Calculated properties

LaCu2Ag3 in P6/mmm; OFR2; volume 18 Å³/atom
Pt3Pd5 in R-3m; DFT (r2SCAN); volume 15 Å³/atom
C1 Ga2 Ti6 in No. 123, -2% strain applied along the [001] axis; PET-MAD-S 1.6 (machine-learned potential); volume 15 Å³/atom
SrCuSeF in P4/nmm, +1% uniaxial strain along [110]; HISS; volume 18 Å³/atom; vs experiment: unstrained SrCuSeF (P4/nmm): volume = 18.25 Å³/atom (diffraction)
Ba1 Ga2 Ge1 Mn1 in No. 123, biaxial ε∥ = +1.2%, (100) plane; WC; volume 21 Å³/atom
Al3 As4 B3 Sb2 in No. 156, biaxial ε∥ = +0.75%, (0001) plane; SG4; volume 20 Å³/atom
Ta3Pt4 in I4/mmm; hybrid DFT (HSE06); volume 16 Å³/atom
ordered Ga0.75Al0.25P in No. 8; DFT (PBEsol); volume 20 Å³/atom
F6 Fr1 Ru1 in No. 148; MS-PBEl; volume 22 Å³/atom
W2Mo4RuIr in Pmmm; PET-OMAD-S (machine-learned potential); volume 15 Å³/atom
Pd2 Sb2 Y1 Zr1 in No. 164; hybrid DFT (HSE06); volume 21 Å³/atom
O6 Pb1 Ta2 in No. 12; DFT (r2SCAN); volume 15 Å³/atom
ThCr2Si2-type SrCo2Si2; hybrid DFT (HSE06); volume 16 Å³/atom
Bi2 Ca1 Ga2 O7 in No. 155; DFT (r2SCAN); volume 16 Å³/atom
YAl3O6 in R3, +0.75% uniaxial strain along [0001]; PET-OMAD-S (machine-learned potential); volume 10 Å³/atom
MAX-phase Hf2SnN; HSE12s; volume 17 Å³/atom
As3 Bi1 K1 Rb3 Sr4 in No. 107; DFT (PBEsol); volume 40 Å³/atom
MgTe in F-43m; PET-OMat-S+D3(BJ) (machine-learned potential); volume 33 Å³/atom; vs experiment: MgTe (P63mc): volume = 32.42 Å³/atom (diffraction)
Li1 S1 Sb1 Se1 in No. 6; DFT (PBEsol); volume 22 Å³/atom
Bi2 K2 Mg1 Sr1 in No. 115; DFT (PBEsol); volume 38 Å³/atom
Ag2SbGaO4 in P-3m1; DFT (r2SCAN); volume 14 Å³/atom
As2 Sr1 in No. 11; PET-OMat-S (machine-learned potential); volume 26 Å³/atom
NbN in Pm-3m; DFT (PBEsol); volume 12 Å³/atom; vs experiment: NbN (Fm-3m): volume = 10.52 Å³/atom (diffraction)
As1 Ba1 Ga1 Rh2 in No. 107; DFT (LDA); volume 20 Å³/atom